How well do first-principles methods describe TlMoO2(PO4) (Fddd)?

Volume. In the lab it is 14.89 Å³/atom (diffraction). Calculations give 15.01 Å³/atom with r2SCAN.